At the GFN1-xTB (tight binding) level, Si2GeN4 (P21/m) (+2% uniaxial strain along [010]) shows a calculated band gap of 3.67 eV.
At the HSE03 level, Mg2CdZn3O6 (P3m1) shows a calculated band gap of 2.78 eV.
According to HSE03, Pb2HfTiO6 (I4mm) has a calculated band gap of 3.24 eV.
According to WC, LiNi6P4 (P-6m2) has a calculated band gap of 0.00 eV.
According to PBE0@PBE, ordered Mg0.5Zn0.5O (Cm) (Cm configuration, 50% heteroatomic pairs) has a calculated band gap of 4.31 eV. Measurements on Mg0.5Zn0.5O (alloy) find a band gap of 4.5 eV (film).
According to DFT-PBEsol, RuAl3 (P-6m2) has a calculated band gap of 0.00 eV.
According to DFT-PBE, Pb2HfZrO6 (P4/mmm) has a calculated band gap of 2.32 eV.
At the DFT (LDA) level, Al3BN4 (P3m1) shows a calculated band gap of 4.50 eV.
At the rev-vdW-DF2 level, hafnium ditelluride (P-3m1) (+2.4% axial strain in the [0001] direction) shows a calculated band gap of 0.00 eV.
According to HSE06@PBE, BaCa2PAs (P4mm) (-0.8% isotropic strain within the (100) plane) has a calculated band gap of 2.28 eV.
According to DFT (LDA), HfSnGe2O8 (Cmm2) (+2.4% biaxial strain in the (010) plane, other dimensions held) has a calculated band gap of 0.99 eV.
At the GW (G0W0 from PBE) level, AgCuO (Cmcm) shows a calculated band gap of 1.46 eV.
At the vdW-DF-cx level, CrNbCSi (R3m) ((0001) in-plane biaxial strain of -2.4%, no out-of-plane cell relaxation) shows a calculated band gap of 0.00 eV.
According to DFT-r2SCAN, zirconium diphosphide (Pnma) has a calculated band gap of 0.00 eV.
According to HSE06@PBE, hafnium oxide (Pca21) (+2.4% isotropic strain within the (010) plane) has a calculated band gap of 6.26 eV. As measured, unstrained HfO2 (phase not stated) has a band gap of 5.8 eV (approximate value).
At the HSE06@PBE level, InGa2AlO6 (Cm) (+1.6% biaxial strain in the (001) plane) shows a calculated band gap of 3.10 eV.
At the DFT-PBE level, beta-Si3N4 (P63/m) shows a calculated band gap of 4.32 eV. In experiments on Si3N4 (amorphous), the band gap is 5.0 eV (approximate value).
At the DFT-PBE level, PbCuS2 (P4/mmm) (fixed PbCuSe2 cell) shows a calculated band gap of 0.00 eV.
At the HSEsol level, titanium dioxide-II shows a calculated band gap of 4.17 eV. In the lab, TiO2 (Pbcn) shows a band gap of 3.18 eV (powder, nanostructure, valence-loss EELS and UV-VIS diffuse reflectance).
According to DFT-PBE, Zr5VC4 (P-3m1) has a calculated band gap of 0.00 eV.
According to DFT-r2SCAN, LaBiAl2O6 (R32) has a calculated band gap of 3.22 eV.
According to revTPSS, sigma-phase Ta2Al (at 2.5 GPa) has a calculated band gap of 0.00 eV. As measured, Ta2Al (P42/mnm) at ambient pressure has a band gap of 0 eV (metallic, no gap).
At the DFT-PBEsol level, niobium nitride (I41md) shows a calculated band gap of 0.21 eV. Measurements on NbN (phase not stated) find a band gap of 0 eV (a metal, no gap).
According to DFT-PBEsol, ordered Cd0.5Zn0.5Sn0.5Ge0.5O3 (R3) (shear strain of +3.6% between the [0001] and [1-100] directions) has a calculated band gap of 1.46 eV.